* Sc3CuZnCd2Si2 (space group Amm2): r²SCAN formation enthalpy -0.52 eV/atom
* Zr4CoPd (space group P4/mcc): PET-OMat-S (machine-learned potential) formation enthalpy -0.38 eV/atom
* TiSb (titanium monoantimonide) (space group P213): LDA (remark: doubtful: it includes the strain energy of another functional's geometry) formation enthalpy -0.56 eV/atom [measured: TiSb (P63/mmc): formation enthalpy -127 kJ/mol (give or take 0.025, at 298 K, by direct synthesis calorimetry)]
* Zr2Ag3 (space group P4/nmm): mBEEF (remark: doubtful: it includes the strain energy of another functional's geometry) formation enthalpy -0.14 eV/atom
* Ta8VCrC8 (space group P4/m): GGA-PBEsol formation enthalpy -0.61 eV/atom
* Ti6CO2 (space group Pnnm): HSE (remark: doubtful: it includes the strain energy of another functional's geometry) formation enthalpy -1.52 eV/atom
* Mg5Zn (space group R32): MS1 (remark: doubtful: it includes the strain energy of another functional's geometry) formation enthalpy -0.01 eV/atom
* Mg4Hf4Cu3AgIn4 (space group P-43m): GGA-PBEsol formation enthalpy -0.06 eV/atom